Simulation summary

r2SCAN+D3(BJ) gives WSnS2Se2 [R3m] (at 1.5 GPa) an electronic DOS in a window of about ±0.2 eV centered on the Fermi energy of 0.134 states/eV per atom.
DFT-HSE06 predicts that YRh2B2C [#139] (at 20 GPa) has an electronic DOS in a window of about ±0.2 eV centered on the Fermi energy of 0.206 states/eV per atom.
In experiments on unstrained AgCNS (Pnnm), the volume is 20.16 Å³/atom (diffraction). PET-MAD-S 1.6 (machine-learned potential) gives orthorhombic AgCNS [#58] (+2% uniaxial strain along [001]) a volume per atom of 20.4 Å³/atom.
DFT-HSE06 predicts that Sr2Cu2ZrSe5 [#12] (+3% uniaxial strain along [010], other dimensions held) has a theoretical lowest direct band-gap energy E_dir of 0.983 eV.
LAK predicts that TiW2Mn [P4/nmm] (+2.4% biaxial strain in the (001) plane, other dimensions held) has an electronic DOS in a window of about ±0.2 eV centered on the Fermi energy of 0.535 states/eV per atom, an E_strain of 29.78 meV atom⁻¹ and a mean biaxial stress (tension positive) of 12.54 GPa.
PBEsol+SOC predicts that BaAl2V2O8 [#147] has a maximum spin magnetic moment on a single atom of 0.919 Bohr magnetons and a maximum absolute m_orb over all atomic sites of 0.027 Bohr magnetons.
DFT-PBEsol gives PtNi2Pb4 [#166] an electronic DOS in a window of about ±0.2 eV centered on the Fermi energy of 0.468 states/eV per atom.
OFR2 gives Nb2AlGa [P2/c] (remark: doubtful: it includes the strain energy of another functional's geometry) a formation energy from the elements of -0.30 eV per atom.
DFT-r2SCAN gives WSbS5 [#15] a formation energy from the elements of -0.20 eV per atom.
DFT-r2SCAN gives Ti2V2C3 [#12] a formation energy from the elements of -0.87 eV per atom.
v2-sregTM gives Mg2RhCuO6 [R3] (+3% uniaxial strain along [11-20]) (remark: doubtful: the average over energy may be far from the value at the Fermi level itself, and can even change the other way) an electronic DOS in a window of about ±0.2 eV centered on the Fermi energy of 0.594 states/eV per atom.
DFT-PBEsol predicts that NbWCu2Rh2 [#44] has a volume per atom of 13.9 Å³/atom.
DFT-PBEsol predicts that ZnSnBi2 [#59] has a formation energy from the elements of 0.11 eV per atom.
MS1 gives Sn4C2TeSe [#187] a volume per atom of 20.1 Å³/atom.
WC gives LaZnSi [P-6m2] an electronic DOS in a window of about ±0.2 eV centered on the Fermi energy of 0.877 states/eV per atom and an average Fermi velocity of 2.902 10⁵ m/s.
DFT-PBEsol predicts that Fe2ZrSi2 [I4/mmm] has a lattice parameter along the a axis of 3.807 Å, a unit-cell edge length c of 9.317 Å, a theoretical density of 6.371 g/cm³ and a ⟨dNN⟩ of 2.366 Å.